DFT results

Crystal, Symmetry, System, Functional, Result, experiment
ZrNiSb, Pnma, -, DFT (PBE), lattice constant a 6.752 Å; unit-cell edge length b 4.187 Å; c lattice constant 7.642 Å, -
TaMo5, No. 65, "biaxial ε_∥ = +1%, (001) plane", DFT (PBE), lattice constant a 4.554 Å; unit-cell edge length b 13.63 Å; c lattice constant 3.165 Å; density ρ 11.17 g/cm³; mean nearest-neighbor separation 2.747 Å; shortest Mo–X distance (X in the first shell) 2.733 Å, -
Cd4CoO5, No. 12, -, PBE+U, lattice constant a 5.714 Å; unit-cell edge length b 3.315 Å; c lattice constant 13.72 Å; angle β between the conventional lattice vectors a and c 98.00 deg, -
Hg4S2TeSe, No. 115, -, DFT (PBEsol), lattice constant a 4.330 Å; c lattice constant 24.35 Å; density ρ 7.805 g/cm³; mean nearest-neighbor separation 2.613 Å; shortest Te–X distance (X in the first shell) 2.784 Å; largest Te–ligand distance in the first coordination shell 2.787 Å, -
Hf2ZrSiO8, Cm, at 2.5 GPa, DFT (PBE), lattice constant a 15.04 Å; unit-cell edge length b 3.208 Å; c lattice constant 6.185 Å; density ρ 6.728 g/cm³; mean nearest-neighbor separation 1.893 Å; shortest Si–X distance (X in the first shell) 1.687 Å, -
C54 RuAl2, -, uniaxial [100] strain of +1%, r2SCAN meta-GGA, lattice constant a 4.751 Å; unit-cell edge length b 7.965 Å; c lattice constant 8.761 Å; density ρ 6.212 g/cm³; mean nearest-neighbor separation 2.569 Å; shortest Ru–X distance (X in the first shell) 2.569 Å, "RuAl2 (orthorhombic TiSi2 type, Fddd): a = 8.011, b = 4.716, c = 8.788 Å (ceramic, powder XRD, on the paper's own axes); unstrained RuAl2 (Fddd): density = 6.206 g/cm³ (X-ray)"
WReSe2Te2, No. 187, -, r²SCAN+D3(BJ), lattice constant a 3.370 Å; c lattice constant 13.70 Å; density ρ 9.654 g/cm³; mean nearest-neighbor separation 2.620 Å, -
PtAgCuAl, Pmmm, +1% biaxial strain in the (001) plane, DFT (PBEsol), lattice constant a 3.614 Å; unit-cell edge length b 3.909 Å; c lattice constant 4.039 Å; density ρ 11.45 g/cm³; mean nearest-neighbor separation 2.662 Å; shortest Ag–X distance (X in the first shell) 2.662 Å, -
RuCoNiSi6, No. 156, "biaxial ε_∥ = -1.5%, (0001) plane", DFT-LDA, lattice constant a 3.738 Å; c lattice constant 9.652 Å; density ρ 5.504 g/cm³; mean nearest-neighbor separation 2.289 Å; shortest Ru–X distance (X in the first shell) 2.365 Å; largest Ru–ligand distance in the first coordination shell 2.510 Å, -
NaScHf2O6, Pmm2, at 4.5 GPa, DFT (PBEsol), lattice constant a 3.937 Å; unit-cell edge length b 8.073 Å; c lattice constant 4.086 Å; density ρ 6.662 g/cm³; mean nearest-neighbor separation 2.059 Å; largest Hf–ligand distance in the first coordination shell 2.130 Å, -
monoclinic zirconia, No. 14, "biaxial ε_∥ = -1.5%, (010) plane", DFT (PBE), lattice constant a 5.114 Å; unit-cell edge length b 5.308 Å; c lattice constant 5.299 Å; density ρ 5.771 g/cm³; mean nearest-neighbor separation 2.095 Å; shortest O–X distance (X in the first shell) 2.063 Å, "ZrO2 (P21/c): a = 5.147, b = 5.204, c = 5.313 Å (X-ray powder diffraction, on the paper's own axes); unstrained ZrO2 (baddeleyite, P21/c): density = 5.89 g/cm³"
Ge5Si9, C2, +1.6% biaxial strain in the (001) plane, DFT (PBE), lattice constant a 12.66 Å; unit-cell edge length b 5.661 Å; c lattice constant 8.728 Å; density ρ 3.302 g/cm³; mean nearest-neighbor separation 2.411 Å; shortest Si–X distance (X in the first shell) 2.385 Å, -